Calculated properties

When NbRh (No. 51) is calculated with DFT-r2SCAN, the largest local moment is 0.06 Bohr magnetons, the saturation magnetisation μ_0M_s is 0.03 T, the Fermi-level spin polarization magnitude is 1 % and the energy of the lowest non-ferromagnetic order relative to the ferromagnetic state is 0.0 meV per magnetic atom.

When C3HS5Cl (No. 1) is calculated with DFT-r2SCAN, the mean atomic volume is 19.7 Å^3/atom.

When Na3Lu4AgO8 (No. 166) is calculated with DFT-HSE06, the net magnetization is 0.00 μ_B/atom.

We ran r2SCAN+rVV10 on KCaScS3 (No. 11) and found that its net magnetization is 0.00 μ_B/atom.

When Na2GeB3 (No. 166) is calculated with DFT-HSE06, the theoretical energy gap is 1.65 eV.

We ran DFT-r2SCAN on KAuBr4 (P21/c) and found that its theoretical energy gap is 1.69 eV.

When NaAsTe2 (Cc) is calculated with DFT-r2SCAN, the net magnetization is 0.00 μ_B/atom.

When caesium nickel chloride (No. 194) is calculated with DFT-HSE06, the net magnetization is 0.00 μ_B/atom.

We ran DFT-r2SCAN on KSrMn2O5 (Pmc21) and found that its largest local moment is 3.07 Bohr magnetons, its saturation magnetisation μ_0M_s is 0.10 T and its energy of the lowest non-ferromagnetic order relative to the ferromagnetic state is -12 meV per magnetic atom.

We ran DFT-r2SCAN on Na2FeO3 (No. 36) and found that its ρ is 3.04 g/cc.

When Li4Mn3H2S6 (C2) is calculated with DFT-r2SCAN, the mean atomic volume is 18.1 Å^3/atom.

When Y2Ir2In (No. 127) is calculated with DFT-PBE, the net magnetization is 0.00 μ_B/atom.

We ran r2SCAN+rVV10 on dipotassium hexachlorotungstate (No. 139) and found that its net magnetization is 0.00 μ_B/atom.

We ran DFT-r2SCAN on ScMoN2 (No. 194) and found that its bulk elastic modulus is 281 GPa.

When WNiP2 (No. 194) is calculated with DFT-r2SCAN, the ρ is 9.41 g/cc, the energy above the lowest-energy combination of other phases is -49 meV atom⁻¹, the cohesive energy Ec is 5.36 eV/atom and the total DOS at the Fermi energy is 0.24 per eV per atom.

When Ruddlesden-Popper Sr2HfO4 is calculated with DFT-PBE, the ρ is 6.36 g/cc, the energy above the lowest-energy combination of other phases is 23 meV atom⁻¹ and the cohesive energy Ec is 6.29 eV/atom.

When Li2CuF4 (No. 13) is calculated with DFT-r2SCAN, the ρ is 3.48 g/cc, the energy above the lowest-energy combination of other phases is 31 meV atom⁻¹ and the cohesive energy Ec is 4.08 eV/atom.

We ran DFT-HSE06 on CsRb4AuSn4 (No. 82) and found that its theoretical energy gap is 1.24 eV.

When ZrMn2Fe4Al6 (No. 71) is calculated with DFT-r2SCAN, the formation enthalpy is -0.34 eV/atom.

We ran DFT-HSE06 on ordered CoI0.5Br2.5 (No. 92) and found that its theoretical energy gap is 2.39 eV.

When LiV2F6 (P312) is calculated with r2SCAN+U, the largest local moment is 2.12 Bohr magnetons, the saturation magnetisation μ_0M_s is 0.60 T and the energy of the lowest non-ferromagnetic order relative to the ferromagnetic state is 12 meV per magnetic atom.

When lead bromide fluoride (No. 129) is calculated with DFT-HSE06, the mean atomic volume is 23.2 Å^3/atom. Experiment gives PbBrF (P4/nmm) a volume of 22.10 Å³/atom (diffraction).

When Nb4Rh5As5 (No. 82) is calculated with DFT-r2SCAN, the mean atomic volume is 18.4 Å^3/atom.

When CdSnBi (No. 166) is calculated with DFT-r2SCAN, the formation enthalpy is 0.06 eV/atom.

When Tl2Cu2SnS4 (No. 72) (gap: HSE06, wavelength: 589, thickness: 500) is calculated with DFT-r2SCAN, the theoretical EP at the smallest direct gap is 0.00 eV.

We ran r2SCAN+rVV10 on CsCaBr2Cl (No. 123) and found that its formation enthalpy is -2.40 eV/atom.

We ran r2SCAN+U+rVV10 on K2MnAuF8 (No. 12) and found that its ρ is 4.11 g/cc and its energy above the lowest-energy combination of other phases is 85 meV atom⁻¹.

When Sr2CoUO6 (P21/c) is calculated with r2SCAN+U, the maximum altermagnetic splitting ΔE_max is 0.10 eV, the avg. altermagnetic splitting ΔE_avg is 0.020 eV and the altermagnetic (AM) stabilisation energy ΔE = min(E_non-AM) − min(EAM) is 0.0 meV per magnetic atom.

When CaV2O5 (No. 59) (bands: r2scan) is calculated with constrained RPA (on r2SCAN's bands without spin), the on-site Coulomb repulsion U in the frontier d bands from constrained RPA is 2.9 eV, the cRPA U/W ratio of the frontier d bands is 2.33 and the ion-to-ion electron-transfer cost over the orbitals' spread due to hopping is 2.38.

When Rb2MgNiBr6 (No. 123) is calculated with r2SCAN+rVV10, the net magnetization is 0.00 μ_B/atom.

We ran r2SCAN+D4 on TiNbI5 (P-1) and found that its mean atomic volume is 33.3 Å^3/atom.

When Na5Ni3F18 (No. 5) is calculated with DFT-HSE06, the theoretical lowest direct bandgap is 2.54 eV and the ρ is 2.93 g/cc.